Calculated properties

Calculations on CaCu5-type Co5La (#191) with RPBE yield a density of states within about 0.2 eV of the Fermi level of 1.645 states/eV per atom, a spin polarisation near the Fermi level of -80.17 % and a largest spin moment on one atom of 1.510 μB. Experiment gives it an ordered moment of 1.76 μB (for Co, 293 K, time-of-flight neutron powder diffraction).
With PBEsol, we obtain for MgB2 (#191) (in the AlB2 lattice) a density of states within about 0.2 eV of the Fermi level of 0.218 states/eV per atom and a mean Fermi velocity of 8.822 10⁵ m/s.
With PBEsol, we obtain for MoCr4N5 (#166) (remark: doubtful) a density of states within about 0.2 eV of the Fermi level of 0.907 states/eV per atom.
Calculations on Ti2FeLaO6 (#121) (in the LaFeSc2O6 lattice) with r2SCAN yield a density of states within about 0.2 eV of the Fermi level of 0.440 states/eV per atom, a spin polarisation near the Fermi level of -5.92 % and a largest spin moment on one atom of 3.496 μB.
With PBEsol, we obtain for Ga2NAs (P3m1) a density of states within about 0.2 eV of the Fermi level of 0.139 states/eV per atom.
With PBE, we obtain for Al4Ni (#166) a density of states within about 0.2 eV of the Fermi level of 0.386 states/eV per atom.
With PBEsol, we obtain for WZrGe2Si2 (#38) a density of states within about 0.2 eV of the Fermi level of 0.354 states/eV per atom.
With LDA, we obtain for Ge4C (#74) a density of states within about 0.2 eV of the Fermi level of 0.179 states/eV per atom.
With WC, we obtain for Al6NbTi (#12) (under biaxial strain of -1% in the (100) plane) a density of states within about 0.2 eV of the Fermi level of 0.305 states/eV per atom.
With LDA, we obtain for NiRuPt2Si4 (#6) (external pressure of 12 GPa) a density of states within about 0.2 eV of the Fermi level of 0.305 states/eV per atom.
With LDA, we obtain for ordered Sn0.5Ge0.5Se2 (#10) (uniaxial [001] strain of +2%) (remark: doubtful) a density of states within about 0.2 eV of the Fermi level of 0.186 states/eV per atom.
With PBEsol, we obtain for GaInNSb (#26) (uniaxial [001] strain of +1%) a density of states within about 0.2 eV of the Fermi level of 0.130 states/eV per atom, an energy relative to the unstrained cell of 0.779 meV/atom and a uniaxial stress, positive in tension of 1.178 GPa.
Calculations on AuGaSTe (Pm) with PBE yield a density of states within about 0.2 eV of the Fermi level of 0.496 states/eV per atom.
With PBE+D3(BJ), we obtain for MoNbS4 (#187) (uniaxial [1-100] strain of +0.5%) a density of states within about 0.2 eV of the Fermi level of 0.430 states/eV per atom.
With PBE, we obtain for TaTiCN (#160) (external pressure of 4 GPa) a density of states within about 0.2 eV of the Fermi level of 0.315 states/eV per atom and a mean Fermi velocity of 7.078 10⁵ m/s.
Calculations on tetragonal CsO2 (#139) (under biaxial strain of -2.4% in the (001) plane) with LDA yield a density of states within about 0.2 eV of the Fermi level of 2.016 states/eV per atom, a mean Fermi velocity of 1.108 10⁵ m/s, an energy relative to the unstrained cell of 6.857 meV/atom and a mean in-plane stress, positive in tension of -2.329 GPa.
With PBE, we obtain for Ga3Al (I4/mmm) (at 8 GPa) a density of states within about 0.2 eV of the Fermi level of 0.389 states/eV per atom and a mean Fermi velocity of 14.90 10⁵ m/s.
With rSCAN, we obtain for WTaZrSi6 (#3) a density of states within about 0.2 eV of the Fermi level of 0.286 states/eV per atom.
With PBE, we obtain for ordered LuSe0.75S0.25 (#221) (remark: doubtful) a density of states within about 0.2 eV of the Fermi level of 0.426 states/eV per atom.
With rev-vdW-DF2, we obtain for TaTiSiGe (#47) a density of states within about 0.2 eV of the Fermi level of 0.471 states/eV per atom.
With PBEsol, we obtain for Os2ThSi2 (#139) a density of states within about 0.2 eV of the Fermi level of 0.531 states/eV per atom.
With PBE, we obtain for CuCo2 (#139) a density of states within about 0.2 eV of the Fermi level of 0.946 states/eV per atom, a mean Fermi velocity of 3.414 10⁵ m/s, a spin polarisation near the Fermi level of -67.49 % and a largest spin moment on one atom of 1.588 μB.
Calculations on NbHfBa2O6 (#123) (shear strain of +6.75% between the [001] and [110] directions) with AM05 yield a density of states within about 0.2 eV of the Fermi level of 0.213 states/eV per atom.
Calculations on NiCo2Ru (#123) with LAK yield a density of states within about 0.2 eV of the Fermi level of 0.765 states/eV per atom, a mean Fermi velocity of 3.879 10⁵ m/s, a spin polarisation near the Fermi level of -45.93 % and a largest spin moment on one atom of 2.026 μB.
With AM05, we obtain for TaRuSr2O6 (#123) a density of states within about 0.2 eV of the Fermi level of 0.298 states/eV per atom, a spin polarisation near the Fermi level of -24.61 % and a largest spin moment on one atom of 0.713 μB.
With LDA, we obtain for Sn2Cu3Ni3 (#6) (under biaxial strain of +1.5% in the (001) plane) a density of states within about 0.2 eV of the Fermi level of 0.498 states/eV per atom, an energy relative to the unstrained cell of 4.157 meV/atom and a mean in-plane stress, positive in tension of 3.395 GPa.
Calculations on TiPt6Si2 (#174) (external pressure of 9 GPa) with r2SCAN yield a density of states within about 0.2 eV of the Fermi level of 0.202 states/eV per atom.
Calculations on ScSbGe2Te2 (#99) (under biaxial strain of +1% in the (001) plane) with PW91 (remark: doubtful) yield a density of states within about 0.2 eV of the Fermi level of 0.510 states/eV per atom.
Calculations on AuPt (#123) (under biaxial strain of +1% in the (110) plane) with r²SCAN+rVV10 yield a density of states within about 0.2 eV of the Fermi level of 0.708 states/eV per atom, a mean Fermi velocity of 5.463 10⁵ m/s, an energy relative to the unstrained cell of 1.243 meV/atom and a mean in-plane stress, positive in tension of 1.113 GPa.
With LDA, we obtain for Bi2PbMg (#123) (under biaxial strain of -1.2% in the (001) plane) a density of states within about 0.2 eV of the Fermi level of 0.492 states/eV per atom, a mean Fermi velocity of 9.958 10⁵ m/s and a mean in-plane stress, positive in tension of -0.733 GPa.
Calculations on Mo2GeSi3 (Amm2) (+1.6% uniaxial strain along [100], other dimensions held) with r2SCAN yield a density of states within about 0.2 eV of the Fermi level of 0.073 states/eV per atom, an energy relative to the unstrained cell of 4.674 meV/atom and a uniaxial stress, positive in tension of 6.737 GPa.
Calculations on MoNb3Si4 (#6) with r2SCAN yield a density of states within about 0.2 eV of the Fermi level of 0.525 states/eV per atom.